DFT results

Crystal	Symmetry	Case	Method	Remark	Volume [Å³/atom]	observed
MnFePt6Ni	Fmm2	-	DFT-PBEsol	-	14.0	-
Bi3SbS2Te4	R3m	(0001) in-plane biaxial strain of -2.4%	HSE06+D3	-	30.2	-
PtSn4	P3121	-	r2SCAN+rVV10	-	23.9	PtSn4 (Ccce): volume = 23.39 Å³/atom (diffraction)
Cu3ScAl2Se6	C2	-	rVV10	-	22.7	-
Mo4CrMn3	P4/mmm	(001) in-plane biaxial strain of +2%	DFT-PBEsol	-	13.2	-
Mo2AlN	P63/mmc	(11-20) in-plane biaxial strain of -1%	PET-OMat-S (machine-learned potential)	-	12.7	-
Ti4FeCo3	P4/mmm	-	EAM (force field)	-	14.1	-
Cs2SnCl5Br	I4mm	-	DFT-HSE06	-	34.4	-
zincite (zinc(II) oxide)	-	(10-10) in-plane biaxial strain of -2.4%	DFT-PBEsol	-	11.6	unstrained ZnO (P63mc): volume = 11.90 Å³/atom (298 K, diffraction)
Sc2InGaO6	R-3	ordered R-3 structure with 33% unlike-atom pairs	DFT-PBEsol	-	12.3	-
Y3RuSn3Ge2	P-62m	-1.5% uniaxial strain along [1-100]	PET-OMat-S (machine-learned potential)	-	22.7	-
Co3CuInSb	P3m1	-	DFT-r2SCAN	doubtful	13.9	-
HfTiNbSn	P4mm	-	DFT-r2SCAN	-	19.5	-
Mn5Ga6	Immm	-	DFT-PBEsol	-	13.3	-
MnFe2MgN	P4/mmm	(001) in-plane biaxial strain of -1%	DFT (LDA)	doubtful	10.0	-
phosphorus(V) bromide	P4/nmm	-	rev-vdW-DF2	-	31.4	PBr5 (Pbcm): volume = 32.83 Å³/atom (diffraction)
Mn2Ir3Ge	P63/mmc	-	HSE12s	not the ground state	15.7	-
Ge3Pb5	Fmm2	-	DFT-r2SCAN	-	34.2	-
CdGePSb	C2	-	DFT-PBEsol	-	26.2	-
palladium monotelluride	Fm-3m	-	DFT-PBEsol	-	20.9	PdTe (P63/mmc): volume = 21.17 Å³/atom (diffraction)
ordered In0.4Ga0.6As	Imm2	-	GFN1-xTB (tight binding)	-	24.6	-
Rb2InBiCl6	Fm-3m	-	DFT-HSE06	-	36.6	-
KCu3S2	R-3m	-	DFT-PBEsol	-	17.7	KCu3S2 (C2/m): volume = 18.23 Å³/atom (diffraction)
AgCuIn2S4	C2	-	DFT-r2SCAN	-	22.8	-
NbCu	P4/nmm	-	MS-B86bl	-	15.1	-
ZrNi2Si2	I4/mmm	-2% biaxial strain in the (100) plane	MACE-MPA-0 (machine-learned potential)	-	13.4	unstrained ZrNi2Si2 (I4/mmm): volume = 13.61 Å³/atom (diffraction)
GeSc2S2Te2	Pmm2	at 0.5 GPa	DFT-HSE06	-	24.9	-
Ba3La3LuO9	R3	-	DFT-PBEsol	-	18.5	-
HfScLiCuSn4	Pmm2	-	DFT-PBEsol	-	19.8	-
IrCo4NiGa2	R-3m	-	SevenNet-l3i5 (machine-learned potential)	-	12.0	-
Sc2SbTe	Pmmn	-	optB88-vdW	-	26.2	-
Sr6TeS4Se	C2/m	at 1.5 GPa	DFT-PBEsol	-	27.9	-